First-principles data

## ZnAlON in Pmc21
phonons at Γ and the response to a field (r2SCAN) results
zero-frequency dielectric constant ε(0) given to AMSET: 9.1
effective energy of the polar optical phonons: 71 meV

## Cu2MgSiSe3S in Cm
r2SCAN's bands fitted to HSE06's (with spin-orbit coupling) results
HSE06+SOC band gap of the bands used: 2.19 eV

## TlBiTe2 in R-3m
r²SCAN results
r2SCAN-BTE κ_l ∥ a at room temperature: 0.92 W m⁻¹ K⁻¹
lattice thermal cond. κ_latt ∥ b (T = 300 K, r2SCAN, Boltzmann eq.): 0.92 W m⁻¹ K⁻¹
r2SCAN BTE lattice thermal conductivity along c at room temperature: 0.70 W m⁻¹ K⁻¹
mean free path above which phonons carry half of the heat at room temperature (Boltzmann transport, r²SCAN): 8.2 nm
κ_L (avg., isotopically pure, 300 K, r2SCAN-BTE): 0.85 W m⁻¹ K⁻¹
four-phonon scattering fraction for heat-carrying modes at room temperature from the Boltzmann transport equation with r2SCAN: 18.7 %

## Ir₃UB₂ in P6/mmm, (303̄1) slab
r²SCAN results
work function: 4.2 eV

## Ti₃PbO₇ in P2₁/m
HSE06 results
E_form: -2.8 eV atom⁻¹

## Pd2InTe in P-6m2
r2SCAN, from the optical spectrum results
plasma frequency ω_p of the free electrons: 4.62 eV

## CdCuAgSiSe₄ in I4̄
r²SCAN results
average volume per atom: 24 Å^3/atom

## Hf3O in R-3c, (01-12) surface
GGA-PBEsol results
work function: 3.7 eV

## Au₈Ni₄La in I4/mmm
r²SCAN results
crystallographic density D_x: 14.98 g/cm³
energy above the lowest-energy combination of other phases: 42 meV/atom
cohesive energy: 4.06 eV atom⁻¹
DOS at the Fermi level: 0.49 per eV per atom

## Al₂CTe in I4̄2d
HSE06 results
calculated band gap: 1.4 eV

## Ti₂Si in I4/mcm
r²SCAN results
E_form: -0.7 eV atom⁻¹

## Ru4Al3B2 in P4/mmm
r²SCAN results
average volume per atom: 12 Å^3/atom

## ZrCuTlS₃ in Cmcm
HSE06+D3 results
calculated band gap: 1.5 eV

## YAgF4 in P4/mmm, (102) surface
r²SCAN results
surface energy γ: 0.5 J/m^2

## Sn₂AgAs₃ in Cc
r2SCAN+rVV10 results
total magnetic moment per atom: 0.0 μB/atom

## BaRh2Ga2 in I4/mmm, no spin
r²SCAN results
average volume per atom: 21 Å^3/atom

## Gd₄Na₅Si₄O₁₆F in I4̄
r²SCAN results
B_0: 111 GPa

## Cs₂WO₄ (cesium tungstate) in Pnma
HSE06 results
remark: without LO-TO splitting
highest Γ-point phonon frequency: 960 1/cm

## Nb₂Ge in Pnma
r2SCAN, from the Fermi surface results
mean plasma energy ħω_p: 3.25 eV

## NiGaSn in F-43m, (111) surface, no spin
r²SCAN results
surface energy γ: 1.0 J/m^2

## TiB (titanium monoboride) in Cmcm
r2SCAN, at 300 K with vibrations results
mean atomic volume at room temperature (r²SCAN, lattice vibrations included): 10.69 Å^3/atom
observed: TiB (Pnma): volume = 10.67 Å³/atom (diffraction)

## ZnAg₂SiTe₄ in I4̄
perturbation theory (r2SCAN) results
electronic relative permittivity ε_el provided to AMSET: 9.3

## NiGd₂BaO₅ in Immm
r2SCAN+U results
E_form: -3.1 eV atom⁻¹

## Zr3Rh in I-42m
r²SCAN results
shear modulus: 18 GPa
elastic modulus (E): 50 GPa